First-principles data

cubic NiGaCr$_4$S$_8$ (F$\bar{4}$3m, no. 216) by r²SCAN -> formation energy -0.98 eV/atom
cubic CaGd$_2$O$_4$ (Fd$\bar{3}$m, no. 227) by r²SCAN -> formation energy -3.50 eV/atom
orthorhombic Pt$_2$GaCrO$_8$ (Cmmm, no. 65) by r²SCAN -> formation energy -1.28 eV/atom
cubic ordered Mg$_{0.25}$Zn$_{0.75}$S (P$\bar{4}$3m, no. 215) by r²SCAN -> formation energy -1.14 eV/atom
Ag2ZnSnTe3S (Cm) by r2SCAN+rVV10 -> formation energy -0.26 eV/atom
Ca5V3O13 (P63/m) by r²SCAN -> formation energy -3.02 eV/atom
orthorhombic Na$_2$PdS$_2$ (Cmc2$_1$, no. 36) by r²SCAN -> formation energy -1.00 eV/atom
α-GaO(OH) (Pnma, no. 62) by r²SCAN -> formation energy -1.72 eV/atom [measured: formation enthalpy = -705.1 kJ/mol (powder, from solubility measurements and heat-capacity entropy)]